Formula  Symmetry  Case  expt.  Method  Remark  Result
ZnPt2La  No. 194  substitutional indium on the zinc site (InZn) (site 1 of 3), 1 in 6  -  PBEsol  -  electronic DOS in a window of about ±0.4 eV centered on the Fermi energy 0.470 states/eV per atom
demicheleite-(I) (bismuth sulfoiodide)  No. 62  -  a = 8.516, b = 4.176, c = 10.264 Å (powder, 300 K, synchrotron XRD, on the paper's own axes)  PBE+D3(BJ)  -  lattice constant a 8.454 Å; length of lattice vector b 4.159 Å; lattice parameter c 10.17 Å
tantalum disulfide  No. 166  sheet, 1 layer  -  WC  -  Fermi-level density of states 0.451 states/eV per atom
Pb5S2Se2Te  No. 166  (11-20) slab, 8.6 Å film  -  PBEsol  -  surface energy 0.34 J m⁻²
Ca6As3Br2Cl  No. 157  -  -  PBEsol  -  GH 7.58 GPa; isotropic Young's modulus in the Voigt–Reuss–Hill (VRH) scheme 21.22 GPa; ω_max(Γ) of the simulation cell 243.6 cm^-1; alloy formation enthalpy from the P3m1 parent compounds Ca2AsCl and Ca2AsBr 1.978 meV/atom; ν_VRH 0.399
Sc2YN3  No. 164  -  -  PET-MAD-S 1.6 (machine-learned potential)  -  atomic volume 12.4 Å³/atom
rocksalt tin selenide  -  (110) slab, 12.6 Å film  -  SCAN  -  surface energy 0.19 J m⁻²
Co3Fe2Ru  No. 123  -  -  PET-OMat-S (machine-learned potential)  -  atomic volume 11.8 Å³/atom
AlGaN2  No. 156  (11-20) slab, 7.8 Å film  -  HSE06@PBE  -  CBM depth below vacuum 3.01 eV
GaInSeTe  No. 8  -  -  HSE06@PBE  -  calculated electronic band gap 0.82 eV
CdCoSb2S2  No. 6  substitutional selenium on the sulfur site (SeS) (next to 2 Cd, 1 Co and 1 Sb), 1 in 8  -  rSCAN  doubtful: it includes the strain energy of another functional's geometry  substitution energy E_sub 0.21 eV
GaIn3Se4  No. 156  neutral gallium-on-selenium antisite (GaSe) (site 2 of 4), 32-atom cell, from the pure elements  -  rev-vdW-DF2  doubtful  defect formation enthalpy ΔHf 2.58 eV
hcp thallium  -  (0001) slab, 11.1 Å film  Tl (phase not stated): mean surface energy 0.562 J/m² (525 to 559 K)  r2SCAN  doubtful: it includes the strain energy of another functional's geometry  surface energy 0.33 J m⁻²
MnAs2O6  No. 162  -  -  PBEsol  -  atomic volume 10.6 Å³/atom
Na2CdSnS4  I-42m  (001) surface, 6.6 Å film  -  PBEsol  -  surface energy 0.67 J m⁻²
Ti3Sr2BaO9  No. 164  -  -  SevenNet-0 (machine-learned potential)  -  GH 98.15 GPa; isotropic Young's modulus in the Voigt–Reuss–Hill (VRH) scheme 245.5 GPa; ω_max(Γ) of the simulation cell 756.0 cm^-1; alloy formation enthalpy from the Pm-3m parent compounds BaTiO3 and SrTiO3 4.794 meV/atom; ν_VRH 0.250; polycrystalline longitudinal sound velocity 7.465 km s⁻¹